Calculated properties

[DFT (r2SCAN)] Ba2ZrTiO6 (P4mm), started as P4mm: theoretical band gap = 2.97 eV [measured: Ba2ZrTiO6 (alloy, Pm-3m): band gap 3.3 eV (diffuse reflectance)]
[DFT (PBEsol)] Pb₃TiO₅ (I4/mcm, no. 140), lattice fixed to that of Ba₃TiO₅: mean distance to the nearest neighbour = 2.154 Å, mean distance from the Pb site to its first shell of neighbours = 2.920 Å
[DFT (PBE)] Pb₂MgSeTe₂ (P3̄m1, no. 164): density = 6.976 g/cm³, mean distance to the nearest neighbour = 3.061 Å, lattice constant a = 4.420 Å, lattice constant c = 10.88 Å, mean distance from the Mg site to its 6 nearest neighbours = 3.021 Å
[DFT (PBEsol)] AlB2-type ZrB2 (P6/mmm): volume = 10.0 Å³ per atom [measured: volume 10.18 Å³/atom (diffraction)]
[PET-OMat-S (machine-learned potential)] lithium hexachloroniobate (R3̄, no. 148), -1.6% uniaxial strain parallel to [0001]: volume = 25.7 Å³ per atom
[DFT (PBE)] Ag2As2SnS6 (P-3): elastic constant C11 = 96.33 GPa, elastic constant C12 = 35.88 GPa, elastic constant C13 = 2.40 GPa, elastic constant C33 = 4.57 GPa, elastic constant C44 = -0.59 GPa
[DFT (r2SCAN)] ordered Ge₀.₃₇₅Si₀.₆₂₅ (Amm2, no. 38), (100) in-plane biaxial strain of -1%: hole mass (harmonic mean over directions) = 0.182 m_e
[LAK] AsSbSTe₂, sheet, biaxial strain ε_∥ = +1.5%: mean electron mass = 0.11 electron masses
[PET-OMat-S (machine-learned potential)] KEuPd₅Cu₅ (Cmm2, no. 35): shear modulus (Hill average) = 42.40 GPa, Young's modulus (Hill average) = 110.3 GPa, Poisson's ratio (Hill average) = 0.301, longitudinal speed of sound in a polycrystal = 4.246 km/s, transverse speed of sound in a polycrystal = 2.266 km/s, elastic Debye temperature = 290.6 K
[DFT (r2SCAN)] In₂AlP₂As (I4̄m2, no. 119): theoretical smallest direct gap = 1.365 eV
[PBE+D3(BJ)] Rb₂Na₂OBr₂ (I4/mmm, no. 139): volume = 31.4 Å³ per atom
[DFT (PBEsol)] ordered Cd₀.₅Hg₀.₅S (P4̄m2, no. 115), (001) in-plane biaxial strain of -0.75%: lowest optical phonon at the zone centre (negative if imaginary) = 33.24 cm⁻¹